First-principles data

zincblende BeTe by r²SCAN → temperature coefficient of the band gap at room temperature -0.25 meV/K, band gap ZPR -82 meV, band gap renormalization at room temperature -127 meV, ΔEg (0 K → 300 K) -45 meV, average high-frequency dielectric constant ε∞ 6.90; vs measured: electronic permittivity 6.9